Computed values

UOBr₃ in P4₂/mnm; DFT-HSE06; calculated band gap 2.6 eV
CoPt14Cu in Amm2; DFT-HSE06; calculated band gap 0.0 eV
La₅Cu₆O₄S₇ in Imma; DFT-HSE06; calculated band gap 0.0 eV [observed: optical gap = 2.0 eV (orthorhombic layered oxysulfide, powder, 298 K, diffuse reflectance)]
Rb₂BrF₆ in C2/m; DFT-HSE06; calculated band gap 2.3 eV
RbYS₄ in P4/nbm; DFT-HSE06; calculated band gap 2.0 eV
BaRh₂Sn₂ in P4/nmm; DFT-r2SCAN; calculated band gap 0.0 eV
Rb₄MgH₆ in P4/mnc; DFT-HSE06; calculated band gap 3.1 eV
BaSrCaWO₆ in P1̄; DFT-r2SCAN; calculated band gap 3.5 eV
ZrPdAl₂ in Cmcm; DFT-r2SCAN; calculated band gap 0.0 eV
ZrTiNi2 in Amm2; DFT-r2SCAN; calculated band gap 0.0 eV
LaAcO₂Te in I4mm; DFT-HSE06; calculated band gap 2.9 eV
CaPb₂SnCl₈ in P2/m; r²SCAN+rVV10; calculated band gap 3.2 eV